Computed values

Nb1 Ni2 Si2 in P4/mbm; SOGGA11; density of states within about 0.2 eV of the Fermi level: 0.763 states/eV per atom
Sb1 Sr1 Ti1 in I4/mmm; r²SCAN; lowest optical phonon at the zone centre (negative if imaginary): 79.90 cm⁻¹
Ga1 O6 P1 S1 in P312; r2SCAN+D3(BJ) (remark: without LO-TO splitting); highest zone-center phonon frequency: 713 cm⁻¹
Ba1 Cd5 in P6/mmm, lattice fixed to that of BaAg5; r²SCAN; resistivity from phonons at 300 K (in the basal plane): 18.82 μΩ cm; resistivity from phonons at 300 K (along c): 11.70 μΩ cm; electron-phonon coupling constant λ: 0.385; electrons' mean free path at 300 K: 10.53 nm
Ba2 Bi1 In1 O6 in Fm-3m; PBEsol+D3(BJ) (remark: doubtful: it includes the strain energy of another functional's geometry); formation energy: -2.07 eV per atom
Ge2 Pd3 Pt1 Si2 in Amm2; HSE06 (remark: doubtful: it includes the strain energy of another functional's geometry); formation energy: -0.56 eV per atom
Cu2 Mg1 S4 Si1 in I-42m, biaxially strained by +2.25% in the (001) plane; PBEsol; static dielectric constant: 9.4
titanium ditelluride (TiTe2) in Fd-3m; MS0; formation energy: -0.71 eV per atom [measured: TiTe2 (P-3m1): formation enthalpy -50.9 kcal/mol]
Co1 Pd3 in P4/mmm, biaxially strained by +2% in the (001) plane; PBEsol (remark: without LO-TO splitting); highest zone-center phonon frequency: 244 cm⁻¹
Co2 Fe1 La1 in C2/m; HSE12; density of states within about 0.4 eV of the Fermi level: 0.491 states/eV per atom; spin polarisation near the Fermi level: -30.18 %; largest spin moment on one atom: 3.201 μB
Gd3 Se1 Te2 in P-3m1; HSE06 (remark: not the ground state); net magnetic moment: 3.65 μB per atom
ZrGa2Ge in P4/mmm; HSE06; lowest optical phonon at the zone centre (negative if imaginary): -55.14 cm⁻¹
GeBiTe2Se in C2; rVV10; shear modulus (Hill average): 12.54 GPa; Young's modulus (Hill average): 32.38 GPa; highest zone-centre vibration of the computed cell: 271.8 cm⁻¹; energy of mixing from GeBiTe3 and GeBiSe3 in the P-31m structure: 7.030 meV/atom; Poisson's ratio (Hill average): 0.290
cubic diamond (carbon), +1.2% uniaxial strain parallel to [111]; r²SCAN; volume: 5.7 Å³ per atom [measured: unstrained C (Fd-3m): volume 5.67 Å³/atom (323 K, diffraction)]
TiAlSe in P4/nmm; r²SCAN; volume: 17.5 Å³ per atom
Ge2 La1 Ni2 Ta1 in P-3m1; MACE-MPA-0 (machine-learned potential); formation energy: -0.63 eV per atom
Au2CuSbSe4 in I-42m; HSE06; density of states within about 0.2 eV of the Fermi level: 0.042 states/eV per atom
Ca1 Fe1 O1 S1 in P2_1, biaxially strained by -1.2% in the (100) plane; HSE06; net magnetic moment: 0.00 μB per atom
MgCdSTe in R3m; PET-MAD-S 1.6 (machine-learned potential); volume: 28.7 Å³ per atom
S3 Se3 Sn2 Zr1 in P3m1, +1.5% uniaxial strain parallel to [11-20]; rVV10; theoretical smallest direct gap: 0.870 eV
ordered Mg0.6Zn0.4O in C2/m, biaxially strained by -0.75% in the (010) plane; PBEsol; volume: 9.4 Å³ per atom
BaHBrCl in Pm, +1% biaxial strain in the (001) plane; r2SCAN+D4; lowest optical phonon at the zone centre (negative if imaginary): 46.86 cm⁻¹; mean electronic relative permittivity: 2.992; long-wavelength refractive index (mean over directions): 1.730
Ag1 Rh3 in Cmmm, lattice fixed to that of Pd3Ag; r²SCAN; density of states within about 0.2 eV of the Fermi level: 1.764 states/eV per atom; mean Fermi velocity: 3.003 10⁵ m/s; Drude plasma energy (mean over directions): 6.269 eV; resistivity times mean free path, ρλ (mean over directions): 5.322 10⁻¹⁶ Ω m²
Ti6Al2O in P-3m1; LDA; volume: 14.3 Å³ per atom